{"formula": "tetragonal Ag2BeGeO4", "sg": "I-4", "xc": "DFT (r2SCAN)", "length of lattice vector a [Å]": 4.955, "c-axis lattice parameter [Å]": 7.670, "density [g/cm³]": 6.374, "mean NN distance [Å]": 1.847, "average distance from Ag to its 4 nearest neighbors [Å]": 2.397}
{"formula": "rhombohedral ScRbO2", "sg": "R-3m", "experiment": "ScRbO2 (P63/mmc): volume 14.63 Å³/atom (diffraction)", "xc": "DFT-PBEsol", "cell volume per atom [Å³/atom]": 14.4}
{"formula": "trigonal PbCsO6I", "sg": "P312", "case": "20 GPa", "xc": "DFT (r2SCAN)", "theoretical direct gap E_g,dir [eV]": 1.678}
{"formula": "triclinic Al4S4BrClI2", "sg": "P1", "xc": "GW (G₀W₀@r2SCAN)", "theoretical direct gap E_g,dir [eV]": 4.074}
{"formula": "orthorhombic Pb2Ta2CGe3", "sg": "Pmm2", "xc": "DFT (r2SCAN)", "DOS near E_F (about ±0.2 eV) [states/eV per atom]": 0.430}
{"formula": "tetragonal Ga2AgCuZr8", "sg": "P422", "xc": "PET-OMat-S (machine-learned potential)", "polycrystalline shear modulus in the Voigt-Reuss-Hill approximation [GPa]": 26.29, "VRH-averaged elastic modulus E [GPa]": 72.25, "highest zone-center phonon frequency of the computed cell [cm^-1]": 238.6, "formation energy referenced to the I422 phases of Zr4CuGa and Zr4AgGa [meV/atom]": -0.301, "Poisson's ratio (Hill)": 0.374, "polycrystalline longitudinal sound velocity [km/s]": 4.305}
{"formula": "beta-SeO2", "case": "biaxial ε_∥ = +1.6%, (001) plane", "experiment": "unstrained SeO2 (P42/mbc): volume 14.58 Å³/atom (139 K, diffraction)", "xc": "rVV10", "cell volume per atom [Å³/atom]": 14.8}
{"formula": "R-Nb2O5", "experiment": "volume 14.64 Å³/atom (diffraction)", "xc": "SevenNet-0 (machine-learned potential)", "cell volume per atom [Å³/atom]": 14.7}